Calculated properties

Q: What does TASK give for InNaCs2Cl4 (P2/m, #10)?
A: The electron band mass is 0.88 m0.

Q: What does r²SCAN give for Pt9Al2Sn (P-3m1)?
A: The incompressibility is 240 GPa.

When MnSe (Fm-3m) is measured, the volume is 20.66 Å³/atom (diffraction).
Q: What does HSE06 give for alpha-manganese monoselenide (remark: not the ground state)?
A: The volume is 20.7 Å^3/atom.

Q: What does r²SCAN give for Al3N2Sb (P3m1, #156)?
A: The electronic density of states near the Fermi level (within about 0.2 eV) is 0.167 states/eV per atom.

Task: estimate the PET-MAD-S 1.6 (machine-learned potential) result for ZnHgCd2Se4 (P-4m2, #115).
Answer: volume 27.4 Å^3/atom

Task: estimate the HSE06 result for AlB2-type zirconium boride (+4.5% [0001]/[1-100] shear strain).
Answer: electronic density of states near the Fermi level (within about 0.2 eV) 0.084 states/eV per atom, total energy per atom referenced to zero strain 17.75 meV atom⁻¹ and tangential stress 12.41 GPa

Task: estimate the r²SCAN+D3(BJ) result for Ag3ScY2O6 (C2/m, #12).
Answer: ⟨ε∞⟩ 4.860 and orientationally averaged refractive index in the long-wavelength limit 2.204

In experiments on Zn0.6Mg0.4O (alloy, wurtzite, P63mc), the optical gap is 4.35 eV (film, 298 K, approximate, excitonic absorption edge, barrier layers, optical transmittance).
Task: estimate the HSE06 result for Mg2Zn3O5 (I-4m2).
Answer: calculated band gap Eg 3.12 eV